{"compound": "tantalum phosphide", "space_group": "P6₃/mmc", "method": "PET-OMAD-S (machine-learned potential)", "bulk modulus B_0 [GPa]": 164, "lab value": "TaP (I41md): bulk modulus 225 GPa (synchrotron XRD in a diamond anvil cell)"}
{"compound": "C₁₀H₆Cl₂N₂O₄", "space_group": "P1̄", "method": "HSE06+D3(BJ)", "average volume per atom [Å3/atom]": 11.9, "lab value": "volume 12.24 Å³/atom (250 K, diffraction)"}
{"compound": "ReKBr₆", "space_group": "R3̄", "method": "DFT-r2SCAN", "cell parameter a [Å]": 6.986, "lattice parameter c [Å]": 18.97, "density [g/cc]": 4.379, "mean NN distance [Å]": 2.593}
{"compound": "Hg₂Zn₃S₄Se", "space_group": "I4̄m2", "method": "SevenNet-l3i5+D3(BJ) (machine-learned potential)", "formation enthalpy [eV per atom]": -0.58}